First-principles data

Hf4Ti2Ga3C3 (C2/c)
functional: DFT-r2SCAN
density of states at the Fermi level with spin-orbit coupling: 0.31 per eV per atom

CrNi2Pt9 (P4/mmm)
functional: DFT-r2SCAN
density of states at the Fermi level with spin-orbit coupling: 1.27 per eV per atom
cohesive energy with SOC: 5.07 eV/atom

MgTiPt (P-3m1)
functional: DFT-r2SCAN
N(E_F): 0.55 per eV per atom

MgZn (Cmcm)
functional: DFT-r2SCAN
elastic constant C44: 54.5 GPa
elastic constant C55: 32.2 GPa
elastic constant C66: 18.3 GPa

Rb4NaZn3F12 (Im-3m)
functional: DFT-r2SCAN
L*: 22
redness (a*): 6
CIELAB b*: -18
C*_ab: 19

K2Na2Sb2F10·3H2O (Cmcm)
functional: r²SCAN shifted to the HSE06 gap
static index of refraction (electronic only): 1.52
optical permittivity ε_opt: 2.31
index of refraction at 589 nm: 1.54
birefringence Δn at long wavelengths: 0.036
birefringence at a wavelength of 589 nm: 0.037
Abbe number (ν_d): 45

Sm2O3 (C2/m)
functional: DFT-r2SCAN
compression modulus: 143 GPa
experiment: bulk modulus = 125 GPa (polycrystal, fit of published Young's and shear moduli to zero porosity and 0 degC)

Cu3AlSe4 (I-42m)
functional: DFT-r2SCAN
mean Cu Bader volume: 14.5 Å^3
mean Al Bader volume: 6.5 Å^3
mean Se Bader volume: 29.4 Å^3

La2PdZn2 (C2/m)
functional: DFT-r2SCAN
interband ε_2 at 0.5 eV: 96
interband ε_2 at 0.75 eV: 60
interband ε_2 at 1 eV: 45
interband ε_2 at 1.25 eV: 35
interband ε_2 at 1.5 eV: 27
interband ε_2 at 2 eV: 16

CaWB4 (P6/mmm)
functional: DFT-r2SCAN
unscreened plasma energy of the conduction electrons: 4.84 eV
smallest eigenvalue of the unscreened plasma frequency tensor: 2.72 eV
energy of the lowest-lying plasmon: 20.28 eV
quasi-static Q_LSPR (−ε_1/ε_2) at 633 nm: 0.07
solar energy absorption of an opaque layer: 45 %
visible light transmission (VLT) through a 10 nm film: 36 %

RbHg2InS4 (I222)
functional: r²SCAN+rVV10
per-atom electron population of the occupied In(5p) states: 1.6
per-atom electron population of the occupied S(3p) states: 4.9
sulfur 3p band centre (filled states only, valence band top at zero): -1.46 eV

NiIrSb6 (C2/m)
functional: r²SCAN+rVV10
average volume per atom: 25 Å³/atom

Li4GdBiO6 (C2)
functional: DFT-r2SCAN
magnitude of C_Q(Bi): 32.4 MHz
position of the highest-frequency peak in the bismuth NQR spectrum: 5.02 MHz

NaLaScNbO6 (C2/m)
functional: DFT-r2SCAN
electron effective mass along the b axis: 0.63 m0
electron effective mass along the a axis: 0.64 m0

Fr2Rb2OAt2 (I4/mmm)
functional: r²SCAN+rVV10
effective mass of electrons in the (001) plane: 0.27 m0
electron m* (∥ c): 0.29 m0

Ba3Sr3Sb2As4 (P-62m)
functional: r²SCAN+rVV10 shifted to the HSE06 gap
n_⊥c (λ = 589 nm): 2.91
refractive index along the c axis at 589 nm: 6.15

LaCu9Sn4 (I4/mcm)
functional: DFT-r2SCAN
bulk resistivity times mean free path along the axis where the product is largest: 36.2 ×10⁻¹⁶ Ω m²

Sc5PS5 (C2/m)
functional: DFT-r2SCAN
formation enthalpy: -2.1 eV/atom

PbHg2TeO6 (R-3)
functional: DFT-r2SCAN
calculated minimum direct band gap: 2.10 eV
calculated band-gap energy (incl. SOC): 1.48 eV

Sc3Ir2Zn (Cmmm)
functional: DFT-r2SCAN
400–700 nm absorption cross section per volume of a sphere in water in the small-particle limit: 20 μm²/μm³
700–1350 nm absorption cross section per volume of a sphere in water in the small-particle limit: 5.0 μm²/μm³

SrCd (Pm-3m)
functional: DFT-r2SCAN
plasma frequency ω_p: 5.19 eV
rms electron group velocity at E_F: 7.00 ×10⁵ m/s
interconnect figure of merit ρλ: 13.9 ×10⁻¹⁶ Ω m²

HfNi7P2 (I4/mmm)
functional: DFT-r2SCAN
per-atom electron population of the occupied Hf(5d) states: 3.2
normalized first moment of the occupied Hf 5d projected density of states about E_F: -3.41 eV
per-atom electron population of the occupied Ni(3d) states: 8.8
normalized first moment of the occupied Ni 3d projected density of states about E_F: -2.50 eV
per-atom electron population of the occupied P(3p) states: 3.9
normalized first moment of the occupied P 3p projected density of states about E_F: -5.83 eV

Cu2ScO4 (I41/a)
functional: DFT-HSE06
maximum absolute local magnetic moment on Cu (atomic-sphere integration): 0.70 μB

Pd7In3 (C2/m)
functional: DFT-r2SCAN
per-atom electron population of the occupied Pd(4d) states: 9.4
normalized first moment of the occupied Pd 4d projected density of states about E_F: -2.74 eV
per-atom electron population of the occupied In(5s) states: 1.1
normalized first moment of the occupied In 5s projected density of states about E_F: -6.13 eV
per-atom electron population of the occupied In(5p) states: 1.9
normalized first moment of the occupied In 5p projected density of states about E_F: -3.74 eV